## beta-Ga2Se3 (Cc, #9)
HSEsol results
formation energy: -0.70 eV/atom
observed: Ga2Se3 (cubic, F-43m): formation enthalpy -408.8 kJ/mol (298 K)

## SrCaTbBiO6 (P21, #4)
r²SCAN+rVV10 results
formation energy: -2.73 eV/atom

## B2 ScAg (Pm-3m)
r2SCAN results
formation energy: -0.27 eV/atom
observed: formation enthalpy -52.5 kJ/mol

## Cu5Au4Al (P-1, #2)
r2SCAN results
formation energy: -0.12 eV/atom

## Zr4Zn2N (Fd-3m, #227)
r²SCAN+rVV10 results
formation energy: -0.81 eV/atom

## half-Heusler ZrRhSb
r2SCAN results
formation energy: -1.13 eV/atom

## Ag3ZnF6 (P21/c, #14)
r2SCAN results
formation energy: -1.63 eV/atom

## LaNiI (P63/mmc, #194)
r²SCAN+rVV10 results
formation energy: -0.95 eV/atom

## Sc6In3O2 (I4/mmm, #139)
r²SCAN+rVV10 results
formation energy: -1.46 eV/atom

## MgAu (R3m, #160), nonmagnetic calculation
r2SCAN results
formation energy: -0.58 eV/atom

## Mo5Ge3 (I4/mcm)
r2SCAN results
formation energy: -0.11 eV/atom

## Gd2O2(SeO4) (I-42m, #121)
r2SCAN results
formation energy: -2.44 eV/atom